Calculated properties

[DFT (PBEsol)] MoAg [No. 65]: formation energy = 0.47 eV atom⁻¹
[r2SCAN+rVV10] SrAg4SnO4 [C2] (remark: doubtful: it includes the strain energy of another functional's geometry): formation energy = -1.00 eV atom⁻¹
[rev-vdW-DF2] LiAgF2 [I41/amd] (remark: doubtful: it includes the strain energy of another functional's geometry): formation energy = -1.90 eV atom⁻¹
[SCAN] TaMo [No. 166] (remark: doubtful: it includes the strain energy of another functional's geometry): formation energy = 0.23 eV atom⁻¹
[DFT (PBEsol)] ScGaO3 [R-3] (remark: doubtful: it includes the strain energy of another functional's geometry): formation energy = -2.74 eV atom⁻¹
[r2SCAN meta-GGA] ordered SrHf0.5Ti0.5O3 [No. 38] (remark: doubtful: it includes the strain energy of another functional's geometry): formation energy = -3.59 eV atom⁻¹
[DFT (PBEsol)] Sc3Al2GaN6 [No. 25]: formation energy = -1.45 eV atom⁻¹
[DFT (PBEsol)] Th2AsO2I [P4mm]: formation energy = -2.58 eV atom⁻¹
[PBE+U] Mn3NiP4O16 [No. 6]: formation energy = -2.33 eV atom⁻¹
[MACE-MPA-0+D3(BJ) (machine-learned potential)] BiSb3SeTe5 [No. 8]: formation energy = -0.13 eV atom⁻¹
[DFT (PBE)] Co3PtGeSi3 [Pm] (remark: doubtful: it includes the strain energy of another functional's geometry): formation energy = -0.47 eV atom⁻¹
[r2SCAN meta-GGA] NiAl [No. 166] (remark: doubtful: it includes the strain energy of another functional's geometry): formation energy = -0.40 eV atom⁻¹; vs expt.: NiAl (CsCl type, Pm-3m): formation enthalpy = -28.3 kcal/mol (298 K)
[DFT (PBE)] MoNbS2Se2 [No. 187] (remark: doubtful: it includes the strain energy of another functional's geometry): formation energy = -0.84 eV atom⁻¹
[DFT (PBEsol)] RuIrNiAl3 [No. 99] (remark: doubtful: it includes the strain energy of another functional's geometry): formation energy = -0.76 eV atom⁻¹
[DFT-LDA] SnZnS2 [No. 187] (remark: doubtful: it includes the strain energy of another functional's geometry): formation energy = -0.45 eV atom⁻¹
[DFT-LDA] NbSSe [No. 187], ordered P-6m2 structure with 5% unlike-atom pairs (remark: doubtful: it includes the strain energy of another functional's geometry): formation energy = -1.05 eV atom⁻¹
[SCAN] Mn3Co3Sn2 [No. 99] (remark: not the ground state; doubtful: it includes the strain energy of another functional's geometry): formation energy = 0.07 eV atom⁻¹
[SevenNet-0+D3(BJ) (machine-learned potential)] LaLuAl2O6 [No. 51], ordered Pmma structure with 33% unlike-atom pairs: formation energy = -3.44 eV atom⁻¹
[PBE+D3(BJ)] ordered W0.5Mo0.5SeTe [No. 187]: formation energy = -0.36 eV atom⁻¹
[LAK] TiSiO4 [No. 216] (remark: doubtful: it includes the strain energy of another functional's geometry): formation energy = -3.14 eV atom⁻¹
[MACE-MPA-0 (machine-learned potential)] CdPTe3 [C2/m] (remark: doubtful: it includes the strain energy of another functional's geometry): formation energy = -0.08 eV atom⁻¹
[DFT (PBEsol)] CdCuV2O7 [No. 5] (remark: doubtful: the run may have ended in a false, metastable or unconverged electronic or spin state): formation energy = -1.88 eV atom⁻¹
[rVV10] MoSeTe [R3m]: formation energy = -0.34 eV atom⁻¹
[MACE-MPA-0 (machine-learned potential)] Ag6AlAs [No. 25]: formation energy = 0.02 eV atom⁻¹
[DFT (PBE)] Li2TaVO6 [No. 146]: formation energy = -2.50 eV atom⁻¹
[DFT (PBEsol)] LuBiAl2O6 [No. 123]: formation energy = -2.68 eV atom⁻¹
[r2SCAN+D3(BJ)] Na2Bi2SO3 [No. 44]: formation energy = -1.26 eV atom⁻¹
[DFT (PBE)] ordered PtGe0.125Si0.875 [No. 8] (remark: doubtful: it includes the strain energy of another functional's geometry): formation energy = -0.61 eV atom⁻¹
[PET-MAD-S 1.6 (machine-learned potential)] wurtzite ZnTe: formation energy = -0.59 eV atom⁻¹; vs expt.: ZnTe (F-43m): formation enthalpy = -119 kJ/mol (at 298 K)
[DFT-LDA] HfNbCr2Al2C2 [No. 156]: formation energy = -0.38 eV atom⁻¹
[DFT (PBE)] CsCl-type RuSi [Pm-3m]: formation energy = -0.58 eV atom⁻¹; vs expt.: RuSi (phase not stated): formation enthalpy = -0.43581 eV/atom
[LAK] TaMoS4 [No. 160] (remark: doubtful: it includes the strain energy of another functional's geometry): formation energy = -1.03 eV atom⁻¹